We ran MS2 on Zr2NCl [#187] and found that its electronic DOS in a window of about ±0.2 eV centered on the Fermi energy is 0.365 states/eV per atom and its avg. Fermi velocity vF is 4.141 10⁵ m/s.
We ran hybrid DFT (HSE06) on scandium tantalate [#119] and found that its calculated VBM–CBM gap is 4.2 eV.
When Mn2Ir3Ni3 [P4mm] is calculated with PET-OMat-S (machine-learned potential), the formation energy from the elements is -0.1 eV/atom.
When Sn2FeNaO6 [#15] (FM spin arrangement) is calculated with DFT (r2SCAN), the largest atomic spin magnetic moment is 4.122 Bohr magnetons.
We ran MACE-MPA-0 (machine-learned potential) on hcp rhenium [#194] and found that its V/N is 15 Å^3/atom. In the lab, it shows a volume of 14.71 Å³/atom (diffraction).
When ordered InGa0.5Al0.5Se3 [#187] is calculated with PBE+D4, the formation energy from the elements is -0.5 eV/atom.
We ran DFT-PBEsol on a 2D sheet of gold(I) bromide (+6% in-plane uniaxial strain perpendicular to the shortest lattice vector, other dimensions fixed) and found that its conduction band minimum below the vacuum level is 3.3 eV.
When CdPbSe2 [P-6m2] is calculated with revTPSS (remark: doubtful: it includes the strain energy of another functional's geometry), the formation energy from the elements is -0.3 eV/atom.
When ordered Ga0.5Al0.5N [#156] is calculated with DFT-PBE, the V/N is 11 Å^3/atom.
When ZnPb2WO5 [P3m1] is calculated with revTPSS, the electronic DOS in a window of about ±0.2 eV centered on the Fermi energy is 0.480 states/eV per atom.
When ordered W0.25Mo0.75STe [#6] is calculated with rev-vdW-DF2, the formation energy from the elements is -0.6 eV/atom.
When MoSTe [Cm] (+4.5% uniaxial strain along [001]) is calculated with PW91, the calculated VBM–CBM gap is 0.4 eV.